First-principles data

zinc-blende ZnS (F-43m) by DFT-r2SCAN -> volume 20 Å³/atom [observed: volume 20.51 Å³/atom (diffraction)]
Au1 Cu1 Ni2 Sn2 (P3̄m1) by DFT-PBE -> volume 16 Å³/atom